Calculated properties

| Formula | Space group | Theory | Volume [Å³/atom] | measured |
|---|---|---|---|---|
| RhSn2 | I4/mcm, No. 140 | DFT-r2SCAN | 19.7 | volume 19.37 Å³/atom (diffraction) |